With SevenNet-l3i5 (machine-learned potential), we obtain for ScInAl2Zn2O8 (space group #6) an average volume per atom of 11.4 A^3/atom.
Calculations on ordered Mg0.75Cd0.25 (space group #221) with GGA-PBEsol yield an average volume per atom of 21.3 A^3/atom.
Calculations on Mg2Zn3CdO6 (space group #8) with GGA-PBE yield an average volume per atom of 13.0 A^3/atom.
Calculations on ZrTiGeSi3 (space group #5) with r²SCAN yield an average volume per atom of 15.8 A^3/atom.
Calculations on face-centered cubic Na with PET-MAD-S 1.6 (machine-learned potential) yield an average volume per atom of 37.6 A^3/atom. Experiment gives Na (Im-3m) a volume of 39.49 Å³/atom (293 K, diffraction).
With PET-OMat-S (machine-learned potential), we obtain for InGaS3 (space group #161) an average volume per atom of 20.8 A^3/atom.
Calculations on ordered BaSe1.5S0.5 (space group #7) with MACE-MPA-0+D3(BJ) (machine-learned potential) yield an average volume per atom of 32.0 A^3/atom.
Calculations on Cu2InGaW4O16 (space group #5) with CHGNet 0.3.0 (machine-learned potential) yield an average volume per atom of 11.8 A^3/atom.